Computed values

- hexagonal Ti4GaAlC2 in No. 187, neutral Ti-on-Al antisite defect (Ti_Al), periodic cell with 32 atoms: PBEsol mean outward shift of the defect site's first shell of neighbours 0.004 Å, largest shift of a host atom 0.031 Å
- orthorhombic iron diantimonide (FeSb2) in No. 58, (0 0 1) slab, film thickness 7.8 Å: MACE-MPA-0 (machine-learned potential) surface energy 0.94 J/m2
- rhombohedral BiSbMnFeO6 in No. 146: PET-OMat-S (machine-learned potential) (remark: doubtful: the cell and its end members may not have kept one structure) energy of mixing from Bi2MnFeO6 and Sb2MnFeO6 in the R3 structure 3.329 meV/atom
- trigonal Hg2SeTe (11-20) surface in No. 156, film thickness 4.4 Å: PBE+D3(BJ) (remark: doubtful: it includes the strain energy of another functional's geometry) surface energy 0.23 J/m2
- orthorhombic In2SeS (1 0 0) surface in No. 31, film thickness 8.2 Å: PBE+D3(BJ) theoretical smallest direct gap 1.307 eV
- rhombohedral Pb5S4Se in No. 166: PBE (remark: doubtful: it includes the strain energy of another functional's geometry) formation energy -0.55 eV/atom
- monoclinic Sc3AlGa2N6 in No. 12: PBE lattice constant a 5.396 Å, lattice constant b 9.341 Å, lattice constant c 5.286 Å
- tetragonal TiNbRuAl2 (1 1 0) surface in No. 107, film thickness 4.3 Å: r2SCAN mean distance to the nearest neighbour 2.566 Å, distance between the film's outermost nuclei 2.688 Å, shortest distance between two atoms 2.447 Å
- monoclinic BiSbSeTe2 in No. 10, isolated sheet, 1-layer slab: r2SCAN (remark: doubtful) hole mass (harmonic mean over directions) 0.266 m_e
- hexagonal AlV (11-20) surface in No. 187, film thickness 5.5 Å: PBEsol density of states within about 0.2 eV of the Fermi level 1.119 states/eV per atom
- rhombohedral Y3GaO6 in No. 146: PBEsol (remark: doubtful: it includes the strain energy of another functional's geometry) formation energy -3.17 eV/atom
- tetragonal LuBa2Cu3O6 in No. 123, neutral Cu vacancy (V_Cu) (4-fold site), 48-atom simulation cell, with respect to the elemental phases: r²SCAN+rVV10 (remark: doubtful: it includes the strain energy of another functional's geometry) formation energy 1.23 eV
- tetragonal V2CN (1 1 0) surface in No. 123, film thickness 10.3 Å: r2SCAN density of states within about 0.2 eV of the Fermi level 0.680 states/eV per atom
- monoclinic silver telluride: r2SCAN lattice constant a 7.992 Å, lattice constant b 4.497 Å, lattice constant c 9.054 Å; vs measured: a = 8.162, b = 4.467, c = 8.973 Å (monoclinic beta phase, P21/c setting, on the paper's own axes)
- silica (SiO2), thin film exposing the (001) face, thickness ~9 Å, S replacing the outermost O atoms: PBE electron affinity 4.13 eV
- rutile germanium dioxide (1 0 1) surface in No. 136, film thickness 9.7 Å: HSE06@PBE theoretical band gap 3.41 eV; vs measured: bulk GeO2 (rutile, P42/mnm): band gap = 4.68 eV